Simulation summary

crystal  symmetry  system  measured  functional  remark  result
TiMo4  R-3m  at 6 GPa  -  PBEsol  -  density of states within about 0.2 eV of the Fermi energy 0.886 states/eV per atom
tetragonal Be$_{12}$Pt  I4/mmm  +1.5% uniaxial strain along [001]  -  CHGNet 0.3.0 (machine-learned potential)  -  lowest optical-branch frequency at the BZ center (negative for an imaginary mode) 30.95 1/cm
rhombohedral ReCl$_{6}$ (rhenium(VI) chloride)  R$\bar{3}$  at 4 GPa  -  rev-vdW-DF2  -  net spin moment 0.1 μB/atom
K3Cl2Br  P-3m1  +2% biaxial strain in the (0001) plane, other dimensions held  -  PBE  -  lowest optical-branch frequency at the BZ center (negative for an imaginary mode) 72.64 1/cm
LaCuTa2O7  I-4m2  -  -  SevenNet-l3i5 (machine-learned potential)  -  elastic tensor component C$_{44}$ 37.56 GPa; Poisson's ratio (Hill) 0.295; polycrystalline longitudinal sound velocity 4.985 km s⁻¹; transverse sound velocity v$_{t}$ of the polycrystalline aggregate 2.689 km s⁻¹; Debye temperature derived from elastic moduli 374.0 K
dyscrasite (Ag$_{3}$Sb)  Pmm2  -  volume = 18.93 Å³/atom (diffraction)  r²SCAN  -  V/N 20 A^3/atom
tetragonal Sn$_{3}$ZrPtS$_{7}$  I4mm  -  -  PBEsol  -  formation energy -0.5 eV atom⁻¹
Sn$_{2}$SSe  -  nanosheet  -  PBEsol  doubtful: the k-points may have missed a band edge, or a crossing of bands  electron affinity (EA) 3.4 eV
rock salt hafnium(III) nitride  -  -  -  PBE  -  density of states within about 0.2 eV of the Fermi energy 0.307 states/eV per atom; average Fermi velocity 10.84 10⁵ m/s
GeSi2N4  P21/m  -  -  vdW-DF-C09  -  hole conductivity effective mass (directional harmonic mean) 1.070 m_e
rhombohedral Li$_{2}$NbBiO$_{6}$  R3  -3% biaxial strain in the (0001) plane, other dimensions held  -  PBEsol  -  theoretical E$_{g}$^dir 1.644 eV
SiO2  Cc  -4.5% uniaxial strain along [100]  SiO2 (amorphous): electron mass = 0.5 m_e (film, tunnelling effective mass, thermally grown thin oxide, Fowler-Nordheim tunnelling)  r²SCAN  -  electron effective mass m* 0.55 m_e
monoclinic BaPSe$_{3}$  P2$_{1}$/c  +0.8% uniaxial strain along [001]  -  HSE06@PBE  -  theoretical E$_{g}$^dir 3.106 eV
15R-carborundum  -  -  SiC (cubic, F-43m): smallest direct gap = 6.0 eV (300 K)  PBEsol  -  theoretical E$_{g}$^dir 3.144 eV
tetragonal Ti$_{2}$AgCu  P4mm  -  -  PET-OMat-S (machine-learned potential)  -  formation energy -0.1 eV atom⁻¹
half-Heusler LuNiSb  -  -  longitudinal speed of sound = 4.5 km/s (polycrystal, 295 K, ultrasonic pulse measurement), transverse speed of sound = 2.585 km/s (polycrystal, 295 K, ultrasonic pulse measurement)  PBEsol  -  Poisson's ratio (Hill) 0.240; polycrystalline longitudinal sound velocity 4.466 km s⁻¹; transverse sound velocity v$_{t}$ of the polycrystalline aggregate 2.613 km s⁻¹; Debye temperature derived from elastic moduli 319.8 K
tetragonal La$_{2}$TiGaO$_{6}$  P4/mmm  -  -  PBE  -  density of states within about 0.2 eV of the Fermi energy 0.283 states/eV per atom; spin polarization ratio near the Fermi energy 45.97 %; largest single-site spin moment (m$_{max}$) 0.486 μ_B
orthorhombic NbWO$_{4}$  Cmmm  -2.4% biaxial strain in the (100) plane  -  TPSS  -  density of states within about 0.2 eV of the Fermi energy 0.438 states/eV per atom
hexagonal molybdenum monophosphide  -  +2% biaxial strain in the (0001) plane, other dimensions held  -  PBE  -  average nearest-neighbour interatomic distance 2.490 angstrom; minimum first-shell distance around Mo 2.490 angstrom; d$_{max}$ from Mo to its first coordination shell 2.490 angstrom
trigonal Ge$_{2}$Ga$_{2}$S$_{5}$  P$\bar{3}$m1  -  -  LDA  -  density of states within about 0.2 eV of the Fermi energy 0.109 states/eV per atom
TaNbO5  P2/m  -  -  LDA  doubtful: it includes the strain energy of another functional's geometry  formation energy -3.1 eV atom⁻¹
SnZnO2  P4mm  -  -  PBE+D3(BJ)  doubtful  electron effective mass m* 0.32 m_e
hexagonal InGaS$_{2}$  P6$_{3}$mc  -  -  SevenNet-l3i5+D3(BJ) (machine-learned potential)  -  formation energy -0.6 eV atom⁻¹
rhombohedral CdSnS$_{2}$  R3m  -  -  PET-OMAD-S+D3(BJ) (machine-learned potential)  without LO-TO splitting  maximum zone-center phonon frequency (no LO-TO splitting) 306 1/cm
monoclinic TlMnPO4  P2_1/c  -  -  PBE+U  -  formation energy -2.3 eV atom⁻¹
hexagonal SnGe  P6$_{3}$mc  -  -  AM05  -  relative total energy (P2 phase taken as zero) -63.92 meV atom⁻¹
GeSn3O8  Cmmm  -  -  PET-OMAD-S (machine-learned potential)  -  V/N 11 A^3/atom
MgHgSe2  R-3m  -  -  PET-MAD-S 1.6 (machine-learned potential)  -  V/N 23 A^3/atom
tetragonal Cd$_{2}$HfZrO$_{6}$  P4/mmm  -  -  PBEsol  doubtful: it includes the strain energy of another functional's geometry  formation energy -2.2 eV atom⁻¹
orthorhombic Hf$_{2}$N$_{2}$O  Cmc2$_{1}$  on the lattice of Ti2N2O  -  PBE  -  theoretical band gap 3.0 eV
cubic LiAg$_{2}$Al  Pm$\bar{3}$m  -  LiAg2Al (Fm-3m): volume = 15.74 Å³/atom (diffraction)  r²SCAN  -  V/N 15 A^3/atom
trigonal SiGe  P3m1  -  -  LDA  -  lowest optical-branch frequency at the BZ center (negative for an imaginary mode) 74.26 1/cm